Computed values

Q: What does DFT-LDA give for half-Heusler magnesium silver antimonide (pressure: 3 GPa)?
A: The density of states within about 0.2 eV of the Fermi level is 0.149 states/eV per atom.

Q: What does rVV10 give for B2NP (space group I-42d) (remark: doubtful: it includes the strain energy of another functional's geometry)?
A: The energy of formation is -0.43 eV per atom.

Q: What does HSE06@PBE give for potassium sulfide (space group Fm-3m, cubic)?
A: The computed band gap is 3.39 eV.

Q: What does DFT (PBEsol) give for boron nitride (space group F-43m, cubic) (pressure: 4 GPa)?
A: The mean lattice thermal conductivity at 300 K is 940.0 W/(m K) and the mean lattice thermal conductivity at 300 K with a single isotope of each element is 1968 W/(m K).
Experimentally, BN (cubic, F-43m) at ambient pressure has a thermal conductivity of 6 W/(cm K) (300 K).

Q: What does DFT (PBE) give for cubic boron arsenide (space group F-43m, cubic) ((001) in-plane biaxial strain of +3%)?
A: The volume is 14.6 Å³ per atom.
Experiment gives unstrained BAs (F-43m) a volume of 13.63 Å³/atom (diffraction).

Task: estimate the r2SCAN meta-GGA result for Ti2CuAl (space group P4/mmm, tetragonal).
Answer: computed band gap 0.00 eV

Q: What does DFT (PBE) give for BeZnS2 (space group P-4m2, tetragonal) (+1% uniaxial deformation along [100])?
A: The volume is 17.3 Å³ per atom.

Q: What does DFT (PBEsol) give for B2 CoAl (space group Pm-3m) (+1% uniaxial strain along [001])?
A: The resistivity at 300 K is 3.9 μΩ cm.
As measured, unstrained CoAl (Pm-3m) has a resistivity of 14 μΩ cm (295 K).